{"compound": "Ge3N4", "space_group": "I-43d, #220", "system": "C at the N position, 3.12% C", "method": "GGA-PBEsol", "lattice constant a [Å]": 6.824, "mean distance from the doped site to its 3 nearest neighbours [Å]": 1.899, "change in volume per atom [%]": 0.501}
{"compound": "Pd", "space_group": "Fm-3m", "system": "(110) surface, 9.7 Å film", "experiment": "work function 5.2 eV ((110) face)", "method": "GGA-PBE", "work function [eV]": 4.90}